## orthorhombic Hf2Zr4FeSn2 (No. 38)
hybrid DFT (HSE06) results
formation energy from the elements: -0.26 eV atom⁻¹

## tetragonal Ti8Ta (No. 139)
MACE-MPA-0 (machine-learned potential) results
remark: doubtful: it relaxed to a cell whose proportions differ from the given one's by over 8%
formation energy from the elements: 0.07 eV atom⁻¹

## orthorhombic CdSnAsSb (No. 24)
TM results
remark: doubtful: it includes the strain energy of another functional's geometry
formation energy from the elements: 0.01 eV atom⁻¹

## tetragonal PtAuCuIn (No. 119)
r2SCAN+SOC results
formation energy from the elements: -0.25 eV atom⁻¹

## tetragonal Ba5Pb3O8 (No. 107)
SevenNet-0+D3(BJ) (machine-learned potential) results
formation energy from the elements: -2.04 eV atom⁻¹

## orthorhombic Cd2HgSe2Te (No. 44)
MS2 results
remark: doubtful: it includes the strain energy of another functional's geometry
formation energy from the elements: -0.40 eV atom⁻¹

## Pb5Se2Te3 (I4/mmm)
mBEEF results
remark: doubtful: it includes the strain energy of another functional's geometry
formation energy from the elements: -0.45 eV atom⁻¹

## rhombohedral AgGaTe2 (No. 160)
r2SCAN+SOC results
formation energy from the elements: -0.23 eV atom⁻¹
experimental value: AgGaTe2 (I-42d): formation enthalpy = -140.2 kJ/mol

## CsRb3Pb4Br12 (Im-3m)
DFT (r2SCAN) results
formation energy from the elements: -1.54 eV atom⁻¹

## VMo2C2 (R-3m)
DFT (PBEsol) results
formation energy from the elements: -0.30 eV atom⁻¹

## tetragonal CaCo2B2N (No. 139)
rMS-RPBEl results
remark: doubtful: it includes the strain energy of another functional's geometry
formation energy from the elements: -0.50 eV atom⁻¹

## tetragonal In4GaAsSb4 (No. 119)
BEEF-vdW results
remark: doubtful: it includes the strain energy of another functional's geometry
formation energy from the elements: -0.11 eV atom⁻¹

## orthorhombic ordered Ta0.75Nb0.25Pd2 (No. 71)
DFT (PBEsol) results
remark: doubtful: it relaxed to a cell whose proportions differ from the given one's by over 8%
formation energy from the elements: -0.45 eV atom⁻¹

## β-cristobalite SiO2 (No. 122)
MACE-MPA-0 (machine-learned potential) results
formation energy from the elements: -2.98 eV atom⁻¹
experimental value: SiO2 (P3121): formation enthalpy = -910.9 kJ/mol, or -3.147 eV/atom (298 K, Kubaschewski thermochemical tables)

## tetragonal Ti2NiPtAl10 (No. 139)
MS-PBEl results
remark: doubtful: it includes the strain energy of another functional's geometry
formation energy from the elements: -0.48 eV atom⁻¹

## tetragonal Sr2CaBN3 (No. 123)
hybrid DFT (HSE06) results
formation energy from the elements: -0.96 eV atom⁻¹

## tetragonal Sc4NbCo5 (No. 123)
hybrid DFT (HSE06) results
remark: doubtful: it includes the strain energy of another functional's geometry
formation energy from the elements: -0.43 eV atom⁻¹

## trigonal CsAgSnCl6 (No. 149)
DFT (r2SCAN) results
formation energy from the elements: -1.33 eV atom⁻¹

## monoclinic K2BF6 (No. 8)
TM results
remark: doubtful: it includes the strain energy of another functional's geometry
formation energy from the elements: -2.58 eV atom⁻¹

## orthorhombic Hf3SiN (No. 63)
DFT (PBEsol) results
formation energy from the elements: -1.25 eV atom⁻¹

## orthorhombic Cr2CuC (No. 59)
hybrid DFT (HSE06) results
remark: doubtful: it includes the strain energy of another functional's geometry
formation energy from the elements: 0.66 eV atom⁻¹

## Sr8S2TeSe5 (Immm)
DFT (PBEsol) results
formation energy from the elements: -2.04 eV atom⁻¹

## orthorhombic SrHN (No. 63)
optB88-vdW results
remark: doubtful: it includes the strain energy of another functional's geometry
formation energy from the elements: -0.84 eV atom⁻¹

## orthorhombic Y6In5Ga (No. 65)
PET-OMat-S (machine-learned potential) results
formation energy from the elements: -0.52 eV atom⁻¹

## tetragonal Ba2SrMg (No. 123)
DFT (PBEsol) results
formation energy from the elements: -0.03 eV atom⁻¹

## tetragonal TaNi4Al5 (No. 123)
DFT (PBEsol) results
formation energy from the elements: -0.59 eV atom⁻¹

## monoclinic IrSnSe4 (No. 12), 2D slab, 1L
rVV10 results
formation energy from the elements: -0.15 eV atom⁻¹

## Hf2CoSn (P21/m)
r2SCAN+rVV10 results
remark: doubtful: it includes the strain energy of another functional's geometry
formation energy from the elements: -0.35 eV atom⁻¹

## SrAg2GaSi (I4mm)
DFT (r2SCAN) results
formation energy from the elements: -0.32 eV atom⁻¹

## tetragonal MgHgZn2Te4 (No. 121)
hybrid DFT (HSE06) results
formation energy from the elements: -0.62 eV atom⁻¹

## orthorhombic IrPTe (No. 61)
DFT (r2SCAN) results
formation energy from the elements: -0.55 eV atom⁻¹

## orthorhombic ZrMoSi (No. 62)
MS-B86bl results
remark: doubtful: it includes the strain energy of another functional's geometry
formation energy from the elements: -0.71 eV atom⁻¹